Compound; Symmetry; Case; Functional; Remark; Result; measured
Be2NOF5; P212121; -; r2SCAN+rVV10; -; incompressibility 28 GPa; -
SbAsO4; C2/c; -; HSE06; -; calculated E_gap 3.51 eV; -
BiCd2ScLaLi2SbAs2; P3m1; -; r²SCAN; -; net magnetic moment μ 0.00 Bohr magnetons per atom; -
Sc3AsSe; P21/m; -; r²SCAN; -; "calculated density 4.40 g/cm^3; energy relative to competing phases 77 meV/atom; cohesive energy of the solid 4.83 eV/atom; N(E_F) 0.53 per eV per atom"; -
Ba2CuWO6; Cmc21; -; r2SCAN+U; -; calculated density 7.29 g/cm^3; -
BeLiSb; R3m; -; r2SCAN+rVV10; -; "modulus of elasticity in shear 54 GPa; Young's modulus (Y) 124 GPa"; -
In3GeO6; Cmc21; -; r²SCAN; -; lowest principal value of ρ_e-ph at 300 K from the r2SCAN functional 24.47 μΩ cm; -
DyMgNi4; F-43m; -; r2SCAN, from the optical spectrum; -; free-carrier plasma energy 3.71 eV; -
Al2CuRe; P4/mmm; -; r²SCAN; -; average volume per atom 13.4 A^3/atom; -
Al2BiYO6; Pmc21; -; DD-RSH-CAM with spin-orbit coupling; -; calculated minimum direct energy gap less the fundamental gap with the dielectric-dependent range-separated hybrid DD-RSH-CAM 0.14 eV; -
ZnHg4As2I4; I-4; -; HSE06; -; calculated E_gap 1.72 eV; -
HfLu4O8; Cmcm; -; r²SCAN; -; incompressibility 137 GPa; -
thulium oxide; R-3c; temperature: 300; Boltzmann equation in r2SCAN; -; "mean phonon thermal conductivity at 300 K calculated with the r2SCAN functional 15.0 W/mK; smallest eigenvalue of the κ_L tensor at 300 K (r2SCAN-BTE) 14.37 W/mK; ratio of maximum to minimum directional lattice thermal conductivity at 300 K from the Boltzmann transport equation with the r2SCAN functional 1.07; average frequency-normalised phonon linewidth at 300 K (Boltzmann transport, r2SCAN) 1.72 %; Wigner coherence term as a fraction of the total lattice thermal conductivity at 300 K (r2SCAN, Boltzmann transport) 1.85 %"; Tm2O3 (Ia-3): thermal conductivity = 9.64 W/(m K) (300 K)
ordered HgAs0.75P1.25; P1; -; strained cells' stresses (r2SCAN+rVV10); -; longitudinal elastic stiffness given to AMSET 57 GPa; -
PdLiH2; P4/mmm; no spin; r²SCAN; -; "calculated density 5.40 g/cm^3; cohesive energy of the solid 2.97 eV/atom; N(E_F) 0.108 per eV per atom"; -
Ag2Na4O; I4/mmm; spin-orbit: if heavy; phonons alone in r2SCAN, at 300 K; -; "intrinsic (phonon-limited) resistivity ρ_e-ph at T = 300 K (r²SCAN plus SOC correction, if any) 12.03 μΩ cm; conduction-electron mean free path at 300 K calculated with r2SCAN plus any correction for spin-orbit interaction 26.8 nm"; -
CuRhSi; Pnma; -; PBEsol; -; average volume per atom 13.1 A^3/atom; -
HfSr4N4; P-1; -; r²SCAN; -; incompressibility 77 GPa; -
Co5V3TiScLi3Ge5; Cm; -; r2SCAN+rVV10; -; "calculated density 6.75 g/cm^3; energy relative to competing phases 39 meV/atom; cohesive energy of the solid 4.54 eV/atom"; -
cristobalite-type BAsO4; I-4; -; HSE06; -; "calculated smallest valence-to-conduction band separation at the same k-point 7.30 eV; calculated fundamental gap including spin–orbit effects 6.86 eV"; -
BeB2S4; I-4; -; G₀W₀@r2SCAN, with spin-orbit coupling where it matters, averaged at 300 K, over all directions; -; ⟨m_h*⟩ (G₀W₀) 0.79 m₀; -
TaCuAg2Te4; P-42m; temperature: 600, bands: hse06, carriers: holes, doping: 19; AMSET without the carriers' screening of phonons (r2SCAN's bands fitted to HSE06's, with spin-orbit coupling); -; "AMSET-calculated hole mobility μ_h at 600 K 61 cm2/V·s; μ_h (AMSET, 600 K, second-best axis) 74 cm2/V·s; relative contribution of polar optical phonons to hole scattering in the pure crystal at 600 K 88 %; polar optical phonon scattering rate of holes in the pure crystal at 600 K 37.9 per ps; hole mobility at p = 10¹⁹ cm⁻³ and 600 K (AMSET) 38 cm2/V·s; hole conductivity σ_p from AMSET (10¹⁹ holes/cm³, 600 K) 61 S/cm"; -
sodium tin bromide; R3c; -; r2SCAN+rVV10; without LO-TO splitting; top zone-centre optical mode 177 1/cm; -
Cr2Al4SiB2; Cmmm; -; r²SCAN; -; "modulus of elasticity in shear 56 GPa; Young's modulus (Y) 147 GPa"; -